{"formula": "Cu5Ni", "sg": "C2/m, #12", "case": "(001)-plane biaxial strain: -2%", "xc": "DFT (r2SCAN)", "lattice constant a [Å]": 4.268, "lattice constant b [Å]": 7.403, "lattice constant c [Å]": 4.393, "density [g/cm³]": 9.495, "mean distance to the nearest neighbour [Å]": 2.459, "shortest distance from Ni to its first shell of neighbours [Å]": 2.466}
{"formula": "SiGe", "sg": "Pmna, #53", "case": "(001)-plane biaxial strain: -1%", "xc": "DFT (r2SCAN)", "remark": "without LO-TO splitting", "highest zone-center phonon frequency [cm⁻¹]": 504, "experiment": "Si0.5Ge0.5 (diamond-type random alloy, Fd-3m): highest zone-centre phonon 490 cm⁻¹ (film, 300 K, Raman scattering)"}
{"formula": "TaZr", "sg": "Cmmm, #65", "xc": "EAM (force field)", "bulk modulus [GPa]": 148}
{"formula": "KTaO3", "sg": "Cmcm", "xc": "PW91", "calculated smallest direct gap [eV]": 4.132, "experiment": "KTaO3 (Pm-3m): smallest direct gap 4.35 eV (single crystal, spectroscopic ellipsometry)"}
{"formula": "AuKH2O2", "sg": "Pm, #6", "xc": "SevenNet-0 (machine-learned potential)", "shear modulus (Hill average) [GPa]": 10.46, "Young's modulus (Hill average) [GPa]": 28.19}
{"formula": "Fe4GaAlB4", "sg": "Cmmm", "case": "spins ferromagnetic", "xc": "DFT (PBEsol)", "remark": "doubtful: it includes the strain energy of another functional's geometry", "formation energy [eV per atom]": -0.4}
{"formula": "MnS", "case": "sheet", "xc": "DFT (PBE)", "net magnetic moment [μB per atom]": 0.6}
{"formula": "SnGeRhVTe6", "case": "sheet, +4.8% biaxial strain in its plane", "xc": "hybrid DFT (HSE06)", "calculated band gap [eV]": 1.3}
{"formula": "InCa3", "sg": "Fm-3m, #225", "case": "+1.5% (111) biaxial strain, out-of-plane dimension fixed", "xc": "DFT (PBEsol)", "lowest optical phonon at the zone centre (negative if imaginary) [cm⁻¹]": 76.12}
{"formula": "Pb2Sn8Se5Te5", "sg": "Cm", "case": "-1.6% biaxial strain in the (001) plane", "xc": "PET-MAD-S 1.6 (machine-learned potential)", "volume [Å³ per atom]": 30}
{"formula": "SrC2N2Se2", "sg": "C2/c", "case": "on the lattice of SrC2N2S2", "xc": "DFT (r2SCAN)", "calculated band gap [eV]": 3.6}
{"formula": "cubic bismuth pyrostannate", "case": "uniaxially strained by +1% along [001]", "xc": "DFT (PBE)", "density [g/cm³]": 8.171, "mean distance to the nearest neighbour [Å]": 2.161, "shortest distance from Bi to its first shell of neighbours [Å]": 2.331, "longest distance from Bi to its first shell of neighbours [Å]": 2.631, "mean transverse strain [%]": -0.284}